LDA gives CuKN2Ti (space group P-4m2, No. 115) (biaxially strained by +1% in the (001) plane) a hole eff. mass (directional harmonic avg.) of 1.324 m_e.

LDA predicts that InN3Sc2 (space group P-3m1, No. 164) has a theoretical energy band gap of 0.93 eV.

PBEsol gives MgAl2ZrO6 (space group Imm2) (remark: without LO-TO splitting) a highest optical phonon frequency at Γ of 760 1/cm.

PBE predicts that Fe3Y (space group R-3m, No. 166) (-2.4% (0001) biaxial strain, out-of-plane dimension fixed) has a near-Fermi-level density of states (DOS, window half-width ≈ 0.4 eV) of 1.021 states/eV per atom, a spin polarization near the Fermi level of -13.16 %, a largest local spin magnetic moment μ_spin of 2.106 Bohr magnetons, a ΔE vs. the undeformed cell of 13.76 meV/atom and an average in-plane stress (tensile positive) of -6.304 GPa. Experimentally, unstrained Fe3Y (R-3m) has an ordered moment of 1.77 μB (polycrystal, for Fe, 2 K, mean over Fe sites).